DFT results

## NiRu3Co2 (space group Amm2, No. 38)
r2SCAN results
lattice constant a: 4.149 Å
lattice constant b: 2.629 Å
lattice constant c: 13.50 Å
density: 10.82 g/cm³
mean distance to the nearest neighbour: 2.554 Å
shortest distance from Ru to its first shell of neighbours: 2.550 Å

## IrF4 (space group Fdd2, No. 43), at 2.5 GPa
r2SCAN results
lattice constant a: 9.155 Å
lattice constant b: 9.708 Å
lattice constant c: 5.440 Å
density: 7.369 g/cm³
mean distance to the nearest neighbour: 1.924 Å
shortest distance from Ir to its first shell of neighbours: 1.874 Å
expt.: IrF4 (Fdd2): a = 9.64 Å (296 K, X-ray powder diffraction, on the paper's own axes)

## Ga4Al3NP6 (space group R3m, No. 160)
r2SCAN results
lattice constant a: 3.761 Å
lattice constant c: 64.77 Å
density: 3.515 g/cm³
mean distance to the nearest neighbour: 2.268 Å

## zircon-type ScVO4 (space group I41/amd)
HSE06 results
lattice constant a: 6.787 Å
lattice constant c: 6.109 Å
density: 3.774 g/cm³
mean distance to the nearest neighbour: 1.768 Å
shortest distance from Sc to its first shell of neighbours: 2.138 Å
longest distance from Sc to its first shell of neighbours: 2.363 Å
expt.: a = 6.779, c = 6.132 Å (powder X-ray diffraction), density = 3.6 g/cm³

## 1T-TaS2, uniaxial strain ε = -2.25% along [11-20]
r2SCAN+D3(BJ) results
lattice constant a: 3.360 Å
lattice constant c: 5.944 Å
density: 7.105 g/cm³
mean distance to the nearest neighbour: 2.456 Å
shortest distance from S to its first shell of neighbours: 2.456 Å
longest distance from S to its first shell of neighbours: 2.467 Å
expt.: unstrained TaS2 (1T, P-3m1): a = 3.365, c = 5.897 Å (subcell of a superstructure); unstrained TaS2 (1s, P-3m1): density = 7.16 g/cm³ (x-ray)

## C3H6N8 (space group P-1)
r2SCAN+D3(BJ) results
lattice constant a: 6.128 Å
lattice constant b: 6.986 Å
lattice constant c: 7.872 Å
density: 1.806 g/cm³
mean distance to the nearest neighbour: 1.165 Å
shortest distance from C to its first shell of neighbours: 1.305 Å

## AgSb2F12 (space group P-1)
r2SCAN+D3(BJ) results
lattice constant a: 5.078 Å
lattice constant b: 5.427 Å
lattice constant c: 8.603 Å
density: 4.563 g/cm³
mean distance to the nearest neighbour: 1.912 Å
shortest distance from Ag to its first shell of neighbours: 2.115 Å
expt.: a = 5.224, b = 5.467, c = 8.779 Å (single crystal, single-crystal X-ray diffraction, on the paper's own axes)

## Ba4SbBr5 (space group C2/m, No. 12)
HSE06 results
lattice constant a: 19.89 Å
lattice constant b: 4.994 Å
lattice constant c: 8.551 Å
density: 4.329 g/cm³
mean distance to the nearest neighbour: 3.279 Å
β of the conventional cell: 104.8 °

## GaNbO4 (space group P-1, No. 2)
r2SCAN results
lattice constant a: 3.796 Å
lattice constant b: 6.538 Å
lattice constant c: 6.634 Å
density: 5.022 g/cm³
mean distance to the nearest neighbour: 1.885 Å

## Ag2ZnSiSSe3 (space group Cm, No. 8)
r2SCAN results
lattice constant a: 10.84 Å
lattice constant b: 8.240 Å
lattice constant c: 8.355 Å
density: 5.148 g/cm³
mean distance to the nearest neighbour: 2.331 Å
β of the conventional cell: 90.61 °

## KLaRu2O6 (space group P4/mmm)
PBEsol results
lattice constant a: 3.950 Å
lattice constant c: 7.640 Å
density: 6.635 g/cm³
mean distance to the nearest neighbour: 2.091 Å

## MnP-type PdSi, uniaxial strain ε = +0.75% along [010]
r2SCAN results
lattice constant a: 5.565 Å
lattice constant b: 3.491 Å
lattice constant c: 6.106 Å
density: 7.532 g/cm³
mean distance to the nearest neighbour: 2.436 Å
shortest distance from Pd to its first shell of neighbours: 2.436 Å
expt.: PdSi (Pnma): a = 5.617, b = 3.391, c = 6.153 Å (diffraction, on the paper's own axes); unstrained PdSi (MnP type, Pnma): density = 7.693 g/cm³ (X-ray density)

## MnFe (space group Pm-3m, No. 221)
PBEsol results
lattice constant a: 2.772 Å
density: 8.636 g/cm³
mean distance to the nearest neighbour: 2.401 Å

## ScNi2Pt2Au (space group Imm2, No. 44)
r2SCAN results
lattice constant a: 4.864 Å
lattice constant b: 5.292 Å
lattice constant c: 6.965 Å
density: 13.88 g/cm³
mean distance to the nearest neighbour: 2.592 Å
shortest distance from Sc to its first shell of neighbours: 2.896 Å

## Sc3SiS2 (space group Immm, No. 71), +1% isotropic strain within the (001) plane
r2SCAN results
lattice constant a: 3.777 Å
lattice constant b: 5.354 Å
lattice constant c: 11.25 Å
density: 3.314 g/cm³
mean distance to the nearest neighbour: 2.656 Å
shortest distance from S to its first shell of neighbours: 2.666 Å

## BiBr3 (space group P21/c, No. 14), uniaxial strain ε = +0.5% along [010]
rev-vdW-DF2 results
lattice constant a: 6.834 Å
lattice constant b: 12.45 Å
lattice constant c: 7.134 Å
density: 5.227 g/cm³
mean distance to the nearest neighbour: 2.892 Å
shortest distance from Bi to its first shell of neighbours: 2.890 Å

## Ti4RuCo4Ni (space group P4/mmm, No. 123), +1.5% isotropic strain within the (001) plane
r2SCAN results
lattice constant a: 3.060 Å
lattice constant c: 13.79 Å
density: 7.550 g/cm³
mean distance to the nearest neighbour: 2.518 Å
shortest distance from Ru to its first shell of neighbours: 2.655 Å
longest distance from Ru to its first shell of neighbours: 3.060 Å

## CdZn5Se4Te2 (space group P31m, No. 157), +1.6% isotropic strain within the (0001) plane
HSE06 results
lattice constant a: 7.352 Å
lattice constant c: 6.799 Å
density: 5.271 g/cm³
mean distance to the nearest neighbour: 2.532 Å
shortest distance from Se to its first shell of neighbours: 2.479 Å
longest distance from Se to its first shell of neighbours: 2.699 Å

## SnBr2 (space group Pnma, No. 62), uniaxial strain ε = -1.5% along [001]
r2SCAN+rVV10 results
lattice constant a: 8.650 Å
lattice constant b: 4.192 Å
lattice constant c: 10.29 Å
density: 4.957 g/cm³
mean distance to the nearest neighbour: 2.816 Å
shortest distance from Sn to its first shell of neighbours: 2.787 Å
expt.: SnBr2 (Pnma): a = 8.394, b = 4.237, c = 10.525 Å (X-ray powder diffraction, on the paper's own axes); unstrained SnBr2 (Pnma): density = 4.92 g/cm³

## In2Ga2BAs5 (space group I-4m2)
HSE06 results
lattice constant a: 5.600 Å
lattice constant b: 5.600 Å
lattice constant c: 29.14 Å
density: 5.483 g/cm³
mean distance to the nearest neighbour: 2.414 Å

## IrCu6 (space group R-3m, No. 166), uniaxial strain ε = -1% along [0001]
r2SCAN results
lattice constant a: 4.089 Å
lattice constant c: 17.34 Å
density: 11.38 g/cm³
mean distance to the nearest neighbour: 2.420 Å
shortest distance from Ir to its first shell of neighbours: 2.498 Å
longest distance from Ir to its first shell of neighbours: 2.856 Å

## V3GaC (space group Cmcm, No. 63), at 3 GPa
r2SCAN results
lattice constant a: 2.964 Å
lattice constant b: 10.10 Å
lattice constant c: 7.912 Å
density: 6.581 g/cm³
mean distance to the nearest neighbour: 2.115 Å
shortest distance from C to its first shell of neighbours: 2.003 Å

## AuAl (space group P21/m)
r2SCAN results
lattice constant a: 6.375 Å
lattice constant b: 3.333 Å
lattice constant c: 6.439 Å
density: 10.88 g/cm³
mean distance to the nearest neighbour: 2.602 Å
β of the conventional cell: 92.83 °
expt.: density = 10.7 g/cm³ (monoclinic B31)

## CdVF6 (space group Fm-3m, No. 225), ISPIN = 1
PBEsol results
lattice constant a: 8.097 Å
density: 3.471 g/cm³
mean distance to the nearest neighbour: 1.886 Å